Simulation summary

compound	space group	system	theory	result	lab value
hexagonal Ba3GaPO7	P63mc	-	GGA-PBE	lattice constant a 5.969 Å; lattice constant c 14.38 Å; density 4.676 g/cm³; mean distance to the nearest neighbour 1.889 Å	-
GaAlN2	P3m1	-	GGA-PBE	lattice constant a 3.172 Å; lattice constant c 5.143 Å; density 4.623 g/cm³; mean distance to the nearest neighbour 1.922 Å; shortest distance from Ga to its first shell of neighbours 1.951 Å; longest distance from Ga to its first shell of neighbours 1.984 Å	-
Na3SeS2	P4/mmm	-	GGA-PBE	lattice constant a 3.147 Å; lattice constant c 12.14 Å; density 2.929 g/cm³; mean distance to the nearest neighbour 2.949 Å	-
Zr10Al6O	P-31m	-2.4% biaxial strain in the (11-20) plane	GGA-PBE	lattice constant a 8.197 Å; lattice constant c 5.382 Å; density 5.662 g/cm³; mean distance to the nearest neighbour 2.595 Å; shortest distance from Al to its first shell of neighbours 2.819 Å; longest distance from Al to its first shell of neighbours 3.586 Å	-
tetragonal ZnCu2SnO4	P4mm	-	rev-vdW-DF2	lattice constant a 3.856 Å; lattice constant c 7.492 Å; density 5.591 g/cm³; mean distance to the nearest neighbour 2.000 Å; shortest distance from Cu to its first shell of neighbours 1.949 Å; longest distance from Cu to its first shell of neighbours 1.959 Å	-
trigonal Mo2SSe2Te	P3m1	-	PBE+D3(BJ)	lattice constant a 3.293 Å; lattice constant c 12.80 Å; density 7.042 g/cm³; mean distance to the nearest neighbour 2.520 Å; shortest distance from S to its first shell of neighbours 2.425 Å; longest distance from S to its first shell of neighbours 2.425 Å	-
rhombohedral BaTiO3	R3m	-	GGA-PBE	lattice constant a 5.748 Å; lattice constant c 7.097 Å; density 5.720 g/cm³; mean distance to the nearest neighbour 2.058 Å; shortest distance from O to its first shell of neighbours 1.872 Å; longest distance from O to its first shell of neighbours 1.872 Å	a = 5.654, c = 6.954 Å (diffraction); BaTiO3 (P4mm): density 5.9 g/cm³
orthorhombic ZrTiGe2O8	Immm	-	GGA-PBE	lattice constant a 5.998 Å; lattice constant b 6.523 Å; lattice constant c 6.644 Å; density 5.268 g/cm³; mean distance to the nearest neighbour 1.947 Å	-
orthorhombic GeZrO4	Cmmm	uniaxial strain ε = +2% along [010]	GGA-PBEsol	lattice constant a 6.549 Å; lattice constant b 6.812 Å; lattice constant c 3.047 Å; density 5.567 g/cm³; mean distance to the nearest neighbour 1.948 Å; shortest distance from Ge to its first shell of neighbours 1.897 Å	-
rhombohedral KLiTa2O6	R3	-	GGA-PBEsol	lattice constant a 5.542 Å; lattice constant c 13.89 Å; density 6.795 g/cm³; mean distance to the nearest neighbour 2.018 Å	-
tetragonal Mn2Al2PbSi	P4mm	(001)-layered antiferromagnetic order	LDA	lattice constant a 3.966 Å; lattice constant c 5.868 Å; density 7.181 g/cm³; mean distance to the nearest neighbour 2.495 Å	-
TiTa2W3	P2/m	-1.2% biaxial strain in the (100) plane	r²SCAN	lattice constant a 2.830 Å; lattice constant b 4.465 Å; lattice constant c 7.801 Å; density 16.20 g/cm³; mean distance to the nearest neighbour 2.732 Å; shortest distance from W to its first shell of neighbours 2.709 Å	-
orthorhombic ordered Sn0.5Ge0.5Se	Pmc21	biaxial ε_∥ = -0.5%, (001) plane	rev-vdW-DF2	lattice constant a 4.012 Å; lattice constant b 4.423 Å; lattice constant c 11.36 Å; density 5.753 g/cm³; mean distance to the nearest neighbour 2.634 Å; shortest distance from Sn to its first shell of neighbours 2.800 Å	-
monoclinic Ni3Cu3Sn2	Pm	-	GGA-PBEsol	lattice constant a 4.603 Å; lattice constant b 4.254 Å; lattice constant c 5.325 Å; density 9.623 g/cm³; mean distance to the nearest neighbour 2.561 Å; β of the conventional cell 90.06 °	-
trigonal Ge2InGaTe5	P3m1	under 3 GPa	rVV10	lattice constant a 4.197 Å; lattice constant c 16.34 Å; density 6.449 g/cm³; mean distance to the nearest neighbour 2.891 Å; shortest distance from In to its first shell of neighbours 2.906 Å; longest distance from In to its first shell of neighbours 3.114 Å	-
rhombohedral Ni3Fe	R-3m	-	GGA-PBEsol	lattice constant a 2.458 Å; lattice constant c 24.19 Å; density 9.131 g/cm³; mean distance to the nearest neighbour 2.458 Å; shortest distance from Fe to its first shell of neighbours 2.458 Å; longest distance from Fe to its first shell of neighbours 2.463 Å	-
orthorhombic antimony sulfide bromide	Pnma	biaxial ε_∥ = +2.4%, (100) plane	PBE+D3(BJ)	lattice constant a 8.025 Å; lattice constant b 4.027 Å; lattice constant c 9.968 Å; density 4.819 g/cm³; mean distance to the nearest neighbour 2.659 Å; shortest distance from Sb to its first shell of neighbours 2.509 Å	SbSBr (Pnma): a = 8.2, b = 3.95, c = 9.7 Å (diffraction, on the paper's own axes); unstrained SbSBr (Pnma): density 4.94 g/cm³ (298 K, X-ray)
MgZn2O3	P-3m1	+4.5% biaxial strain in the (0001) plane	GGA-PBEsol	lattice constant a 3.147 Å; lattice constant c 7.111 Å; density 5.528 g/cm³; mean distance to the nearest neighbour 2.163 Å; shortest distance from Zn to its first shell of neighbours 2.172 Å; longest distance from Zn to its first shell of neighbours 2.182 Å	-
monoclinic NbNiGe2Si2	C2	under 10 GPa	GGA-PBEsol	lattice constant a 4.594 Å; lattice constant b 8.024 Å; lattice constant c 4.940 Å; density 7.167 g/cm³; mean distance to the nearest neighbour 2.575 Å; shortest distance from Ge to its first shell of neighbours 2.574 Å	-
tetragonal La2ScAlO6	P4/mmm	-	GGA-PBE	lattice constant a 3.974 Å; lattice constant c 7.807 Å; density 6.004 g/cm³; mean distance to the nearest neighbour 2.089 Å; shortest distance from Al to its first shell of neighbours 1.827 Å; longest distance from Al to its first shell of neighbours 1.987 Å	-
W2Se3Te	-	sheet, +1.5% uniaxial strain in its plane, at right angles to a shortest lattice vector	GGA-PBE	lattice constant a 3.371 Å; lattice constant b 5.929 Å; mean distance to the nearest neighbour 2.584 Å; height between the outermost atoms 3.555 Å; shortest distance from W to its first shell of neighbours 2.552 Å; longest distance from W to its first shell of neighbours 2.743 Å	-
monoclinic ordered In0.5Ga0.5N	Cm	uniaxial strain ε = +1.6% along [100]	GGA-PBE	lattice constant a 12.69 Å; lattice constant b 3.379 Å; lattice constant c 5.916 Å; density 6.333 g/cm³; mean distance to the nearest neighbour 2.028 Å; shortest distance from In to its first shell of neighbours 2.137 Å	-
orthorhombic SrCa2MgPb2	Pmn21	-	GGA-PBE	lattice constant a 5.092 Å; lattice constant b 8.176 Å; lattice constant c 9.961 Å; density 4.857 g/cm³; mean distance to the nearest neighbour 3.105 Å	-
orthorhombic CaPb2V2O7	Cmc21	-	PBE+U	lattice constant a 21.56 Å; lattice constant b 5.497 Å; lattice constant c 5.598 Å	-
monoclinic ordered In0.25Ga0.75N	Cm	biaxial ε_∥ = +3%, (100) plane	GGA-PBEsol	lattice constant a 11.99 Å; lattice constant b 3.364 Å; lattice constant c 5.849 Å; density 6.115 g/cm³; mean distance to the nearest neighbour 1.986 Å; shortest distance from Ga to its first shell of neighbours 1.940 Å	-
InAlO3	R3m	-	GGA-PBE	lattice constant a 5.256 Å; lattice constant c 6.777 Å; density 5.832 g/cm³; mean distance to the nearest neighbour 1.921 Å	-
tetragonal LuYAl2O6	P4/mmm	-	GGA-PBEsol	lattice constant a 3.667 Å; lattice constant c 7.333 Å; density 6.970 g/cm³; mean distance to the nearest neighbour 1.983 Å	-
Mn2FeCo	Pmmm	+0.5% biaxial strain in the (001) plane	LDA	lattice constant a 2.709 Å; lattice constant b 3.920 Å; lattice constant c 3.938 Å; density 8.920 g/cm³; mean distance to the nearest neighbour 2.383 Å; shortest distance from Fe to its first shell of neighbours 2.383 Å	-
monoclinic tritellurium dichloride	P21/c	-	r²SCAN+D3(BJ)	lattice constant a 7.130 Å; lattice constant b 8.683 Å; lattice constant c 11.35 Å; density 4.865 g/cm³; mean distance to the nearest neighbour 2.587 Å; β of the conventional cell 118.2 °	a = 7.039 Å (diffraction, on the paper's own axes), density 4.98 g/cm³ (single crystal, X-ray density, X-ray diffraction)
ZrHf2C2Si	P3m1	-	GGA-PBEsol	lattice constant a 3.283 Å; lattice constant c 9.276 Å; density 9.594 g/cm³; mean distance to the nearest neighbour 2.352 Å; shortest distance from Hf to its first shell of neighbours 2.234 Å; longest distance from Hf to its first shell of neighbours 2.338 Å	-
orthorhombic NbTi3Si2Ge2	Pmmm	uniaxial strain ε = +1.5% along [010]	GGA-PBEsol	lattice constant a 3.603 Å; lattice constant b 4.552 Å; lattice constant c 7.481 Å; density 5.928 g/cm³; mean distance to the nearest neighbour 2.589 Å; shortest distance from Si to its first shell of neighbours 2.595 Å	-
Mo2S3Se	P3m1	-3% uniaxial strain along [1-100]	PBE+D3(BJ)	lattice constant a 3.115 Å; lattice constant c 12.29 Å; density 5.793 g/cm³; mean distance to the nearest neighbour 2.399 Å; shortest distance from S to its first shell of neighbours 2.375 Å; longest distance from S to its first shell of neighbours 2.408 Å	-